* Li₃AuS₂ (Ibam, #72): r2SCAN+D4 minimum VB1–VB2 splitting over states near the VBM 0.34 eV, hole effective mass in the lightest direction 0.21 m_0, hole effective mass in the heaviest direction 1.30 m_0, energy separation between the highest and second-highest valence bands at the VBM k-point 0.42 eV, limited conduction-band density-of-states mass 0.62 m_0
* SiH (Pnma): r2SCAN+D4 minimum VB1–VB2 splitting over states near the VBM 0.00 eV, hole effective mass in the lightest direction 0.17 m_0, energy separation between the highest and second-highest valence bands at the VBM k-point 0.01 eV, average in-plane me* 0.26 m_0
* GaTeI (Pnnm, #58): r2SCAN+D4 minimum VB1–VB2 splitting over states near the VBM 0.00 eV, hole effective mass in the lightest direction 0.36 m_0, energy separation between the highest and second-highest valence bands at the VBM k-point 0.00 eV, average in-plane me* 0.32 m_0
* Cs₂MnVBr₆ (Fm3̄m, #225): r2SCAN+U+rVV10 minimum VB1–VB2 splitting over states near the VBM 0.00 eV, hole effective mass in the lightest direction 4.03 m_0, hole effective mass in the heaviest direction 4.03 m_0, energy separation between the highest and second-highest valence bands at the VBM k-point 0.00 eV
* perovskite InCrO₃: r2SCAN+U minimum VB1–VB2 splitting over states near the VBM 0.04 eV, hole effective mass in the lightest direction 2.70 m_0, hole effective mass in the heaviest direction 5.19 m_0, energy separation between the highest and second-highest valence bands at the VBM k-point 0.14 eV, energy of the lowest opposite-spin conduction state above the conduction band minimum 0.00 eV, abs(Ev↑ − Ev↓) 0.00 eV
* HfAsI (P3m1): r2SCAN+D4 minimum VB1–VB2 splitting over states near the VBM 0.00 eV, hole effective mass in the lightest direction 0.67 m_0, hole effective mass in the heaviest direction 2.32 m_0, energy separation between the highest and second-highest valence bands at the VBM k-point 0.20 eV, average in-plane hole effective mass 2.32 m_0
* NbHS2 (P63/mmc): r2SCAN+D4 minimum VB1–VB2 splitting over states near the VBM 0.11 eV, hole effective mass in the lightest direction 0.73 m_0, hole effective mass in the heaviest direction 1.68 m_0, energy separation between the highest and second-highest valence bands at the VBM k-point 0.44 eV, average in-plane hole effective mass 0.73 m_0
* molybdenite (moly disulfide) (P6₃/mmc, #194): r2SCAN+D4 minimum VB1–VB2 splitting over states near the VBM 0.52 eV, hole effective mass in the lightest direction 0.72 m_0, hole effective mass in the heaviest direction 0.87 m_0, energy separation between the highest and second-highest valence bands at the VBM k-point 1.09 eV, average in-plane me* 0.58 m_0; vs measured: hole mass 0.8 m_e (2H, in the basal plane, 20 K, ARPES)